UPd2Si2 (I4/mmm): calculated and measured properties

Band gap. Calculations give 0.00 eV with LDA, 0.00 eV with mBEEF, 0.00 eV with LDA+SOC, 0.00 eV with LDA (VWN), 0.00 eV with MS1, 0.00 eV with PBE, 0.00 eV with optB88-vdW+SOC, 0.00 eV with PBEsol, 0.00 eV with AM05+SOC, 0.00 eV with r²SCAN, 0.00 eV with rVV10, 0.00 eV with HSE06, 0.00 eV with PBEsol+SOC and 0.00 eV with r²SCAN-L. Experiment gives 0 eV (ThCr2Si2 type, a metal, no gap).

Lattice constant a. Calculations give 3.996 Å with PBEsol. In the lab it is 4.121 Å (ThCr2Si2 type).

Lattice constant c. Calculations give 10.24 Å with PBEsol. Experiment gives 9.873 Å (diffraction), 10.046 Å and 10.051 Å (ThCr2Si2 type).

Volume. Calculations give 16.05 Å³/atom with LDA, 17.01 Å³/atom with PBE, 17.06 Å³/atom with SevenNet-l3i5 (machine-learned potential), 16.33 Å³/atom with mBEEF, 16.39 Å³/atom with MS1, 16.96 Å³/atom with PET-OMat-S (machine-learned potential), 17.15 Å³/atom with MACE-MPA-0 (machine-learned potential), 16.36 Å³/atom with PBEsol, 17.2 Å³/atom with r²SCAN and 17.26 Å³/atom with HSE06. In the lab it is 17.67 Å³/atom (diffraction).